Mg2Sb2O5 (space group C2/c) / PBE / atomic volume 18.6 Å³/atom
F6OSi2 (space group No. 12) / r2SCAN+D4 / atomic volume 14.2 Å³/atom
rubidium potassium phosphide Rb2KP (space group No. 194) / HSE06 / atomic volume 38.6 Å³/atom
copper fluoride CuF3 (space group No. 167) / r2SCAN / atomic volume 11.1 Å³/atom
CaCoH6LiO6 (space group No. 146) / r2SCAN+rVV10 / atomic volume 8.0 Å³/atom
copper sulfide CuS2 (space group No. 147) / r2SCAN / atomic volume 21.6 Å³/atom; vs experiment: CuS2 (P21): volume = 15.50 Å³/atom (293 K, diffraction)
Li2PdO2 (space group Immm) / r2SCAN / atomic volume 10.3 Å³/atom; vs experiment: volume = 10.41 Å³/atom (diffraction)
lutetium yttrium oxide LuY3O6 (space group No. 148) / r2SCAN / atomic volume 14.7 Å³/atom
ClLiO2 (space group No. 138) / r2SCAN / atomic volume 14.3 Å³/atom; vs experiment: volume = 14.35 Å³/atom (293 K, diffraction)
PbTi2O5 (space group Ima2) / r2SCAN / atomic volume 12.9 Å³/atom
W-Ni-Be compound W2Ni3Be (space group No. 194) / PBE / atomic volume 11.8 Å³/atom
silver calcium yttrium selenide AgCa2YSe4 (space group No. 65) / r2SCAN+rVV10 / atomic volume 24.9 Å³/atom
BaCu2As4 (space group I4/mmm) / r2SCAN+rVV10 / atomic volume 22.3 Å³/atom
rhombohedral perovskite CoLaO3 / r2SCAN+U / atomic volume 11.2 Å³/atom; vs experiment: CoLaO3 (Pm-3m): volume = 11.15 Å³/atom (diffraction)
Br6H4N5P3 (space group No. 8) / r2SCAN+D4 / atomic volume 20.4 Å³/atom
lead gallium tantalum oxide PbGaTaO6 (space group No. 149) / r2SCAN+rVV10 / atomic volume 11.7 Å³/atom